First-principles data

| Compound | Symmetry | System | expt. | Method | Calculated band-gap energy [eV] |
|---|---|---|---|---|---|
| Al3GaO6 | Cm | - | Al3GaO6 (alloy, R-3c): band gap = 7.88 eV (film, XPS energy-loss onset) | HSE06@PBE | 5.72 |
| Ag3Au3Sn2 | P-6m2 | - | - | optB86b-vdW | 0.00 |
| In5Ga3Se5S3 | Pm | +3% biaxial strain in the (001) plane, other dimensions held | - | HSE06@PBE | 0.90 |
| ordered Sn₀.₅Si₀.₅O₂ | Pc, No. 7 | +2% biaxial strain in (001), no Poisson relaxation | - | TPSS | 2.47 |